According to MACE-MPA-0 (machine-learned potential), Li4H4SeSO10 (space group P1) has a mean atomic volume of 12 Å³ per atom.
According to rVV10, TaSnTe4 (space group P2/m) has a mean atomic volume of 32 Å³ per atom.
At the DFT (LDA) level, AuHg3SO (space group Pmm2) (remark: doubtful: it relaxed to a cell whose proportions differ from the given one's by over 8%) shows a mean atomic volume of 19 Å³ per atom.
According to DFT (LDA), stage-2 lithiated graphite (LiC12) has a mean atomic volume of 8 Å³ per atom.
At the DFT (PBEsol) level, CoFe (space group Imma) shows a mean atomic volume of 11 Å³ per atom. Experiment gives CoFe (Pm-3m) a volume of 11.66 Å³/atom (diffraction).
At the DFT (PBE) level, K4AgAuSb2 (space group C2/m) shows a mean atomic volume of 35 Å³ per atom.
At the PBE+D3(BJ) level, Bi3Sb3Se4Te5 (space group Cm) shows a mean atomic volume of 30 Å³ per atom.
According to r²SCAN+D3(BJ)-ATM, Mg3Zn2O5 (space group I4/mmm) has a mean atomic volume of 9 Å³ per atom.
According to PET-OMAD-S (machine-learned potential), InGa2Sb2Bi (space group P3m1) has a mean atomic volume of 32 Å³ per atom.
According to r²SCAN+D3(BJ), HfZrGeSiO8 (space group I-4) has a mean atomic volume of 10 Å³ per atom.
According to EAM (force field), WMo (space group P2/m) has a mean atomic volume of 16 Å³ per atom.
At the DFT (PBE) level, Na2CuInP2 (space group P-4m2) shows a mean atomic volume of 20 Å³ per atom.
According to DFT (PBEsol), SrPd2Ge2 (space group I4/mmm) has a mean atomic volume of 19 Å³ per atom.
At the DFT (PBEsol) level, Li2ScBiS4 (space group C2/m) shows a mean atomic volume of 19 Å³ per atom.
According to DFT (PBEsol), CdS (space group P63/mmc) has a mean atomic volume of 20 Å³ per atom. Experimentally, CdS (F-43m) has a volume of 24.81 Å³/atom (diffraction).
At the DFT (PBE) level, Ti2InC MAX phase shows a mean atomic volume of 15 Å³ per atom.
At the PBE+D3(BJ) level, Sb2Se3 (space group Pnma) shows a mean atomic volume of 26 Å³ per atom. In experiments on it, the volume is 26.92 Å³/atom (diffraction).
According to DFT (PBEsol), GeSiO4 (space group I-4) has a mean atomic volume of 15 Å³ per atom.
According to MACE-MPA-0 (machine-learned potential), Mg2GeSiN4 (space group P21) has a mean atomic volume of 12 Å³ per atom.
According to PET-OMat-S (machine-learned potential), SeS3 (space group Im-3m) has a mean atomic volume of 19 Å³ per atom.
At the DFT (PBE) level, Fe2CuPdN (space group P4/mmm) shows a mean atomic volume of 12 Å³ per atom.
At the rigid-ion Morse (force field) level, Ba2ZrTiO6 (space group Fm-3m) shows a mean atomic volume of 14 Å³ per atom.
At the DFT (PBE) level, HgZnTe2 (space group P-4m2) shows a mean atomic volume of 33 Å³ per atom.
According to CHGNet 0.3.0+D3(BJ) (machine-learned potential), WMoS4 (space group Pmmn) has a mean atomic volume of 18 Å³ per atom.